Calculated properties

We ran r2SCAN meta-GGA on Li2FeTe2 [Ibam] and found that its heat of formation is -0.71 eV/atom.

When LiMn(PO$_{4}$)(OH) [P$\bar{1}$] is calculated with r2SCAN meta-GGA, the atomic volume is 9.6 Å^3/atom.

We ran PBEsol, fully quasi-harmonic on Cs$_{6}$HgBiF$_{2}$ [Fm$\bar{3}$m] and found that its mean linear thermal expansion coefficient at 300 K (full QHA, PBEsol) is 63.8 10⁻⁶/K.

We ran r2SCAN meta-GGA on KMn$_{2}$H$_{5}$ [P$\bar{6}$2m] and found that its calculated density is 2.66 g/cc, its decomposition energy (negative if stable) is 67 meV atom⁻¹ and its E$_{coh}$ is 2.45 eV/atom.

We ran r²SCAN+U on RbKFeCl$_{5}$ [Pmmm] and found that its atomic volume is 29.9 Å^3/atom.

When BaCrCl4 [I41/a] is calculated with DFT (PBE), the maximum on-site magnetic moment is 3.30 Bohr magnetons, the spontaneous magnetization is 0.00 T and the energy by which FM order is favored over the best competing order is -0.4 meV per magnetic atom.

We ran HSE06 hybrid DFT on In$_{2}$WO$_{6}$ [P4$_{2}$/mnm] and found that its calculated minimum vertical gap between the valence and conduction bands is 3.07 eV.

We ran r²SCAN+rVV10 on LiIrS2 [Pnma] and found that its calculated density is 7.31 g/cc, its decomposition energy (negative if stable) is 35 meV atom⁻¹ and its E$_{coh}$ is 4.70 eV/atom.

When NiGa$_{3}$ [P4/mmm] is calculated with r2SCAN meta-GGA, the heat of formation is -0.08 eV/atom.

We ran r2SCAN meta-GGA on Cu(OH)F [P2$_{1}$] and found that its atomic volume is 9.1 Å^3/atom. When Cu(OH)F (P21/c) is measured, the volume is 9.87 Å³/atom (diffraction).

When BaSb$_{2}$O$_{6}$ [P$\bar{3}$1m] is calculated with PET-MAD, quasi-harmonic to first order, on a structure that the potential relaxed and DFT didn't, the linear thermal expansion coefficient α$_{c}$ at 300 K calculated with a machine learning interatomic potential is 7.0 10⁻⁶/K.

We ran r²SCAN+U on KCr$_{2}$OF$_{5}$ [P4/mmm] and found that its maximum on-site magnetic moment is 2.22 Bohr magnetons, its spontaneous magnetization is 0.00 T and its energy by which FM order is favored over the best competing order is -121 meV per magnetic atom.

When LaI3 [P-62m] is calculated with DFT (PBEsol), the heat of formation is -1.53 eV/atom. Experiment gives LaI3 (Cmcm) a formation enthalpy of -167.4 kcal/mol (298 K).

When Li$_{2}$MnCrO$_{4}$ [C2/c] is calculated with r2SCAN meta-GGA, the heat of formation is -2.30 eV/atom.

When LiVTe$_{2}$O$_{9}$ [P$\bar{1}$] is calculated with r²SCAN+U, the calculated density is 4.61 g/cc.

We ran r²SCANh on Ba2TeF2 [I4/mmm] and found that its atomic volume is 26.9 Å^3/atom.

When Mg$_{2}$ZnN$_{2}$ [C2/m] is calculated with HSE06 hybrid DFT, the atomic volume is 11.9 Å^3/atom.

When Ba$_{2}$P [P$\bar{3}$m1] is calculated with r²SCAN+rVV10, the heat of formation is -1.02 eV/atom.

We ran r²SCAN+U on CsNaCoO$_{3}$ [Cmcm] and found that its calculated E$_{gap}$ is 0.67 eV.

When Cs$_{2}$MnPdCl$_{6}$ [I4/mmm] is calculated with r²SCAN+U+rVV10, the net spin moment is 0.00 Bohr magnetons per atom.

When Cr$_{4}$CoGaGe$_{2}$ [I4/mcm] is calculated with r2SCAN meta-GGA (remark: the magnetic order is undecided), the net spin moment is 0.22 Bohr magnetons per atom.

We ran DFT (PBE) on RbLiSe [P4/nmm] and found that its atomic volume is 27.2 Å^3/atom.

We ran r2SCAN meta-GGA on LaMnFeSi2 [I-4m2] and found that its net spin moment is 0.00 Bohr magnetons per atom.

We ran r²SCAN+rVV10 on Rb$_{3}$V$_{2}$Cl$_{7}$ [Cmmm] and found that its heat of formation is -2.05 eV/atom.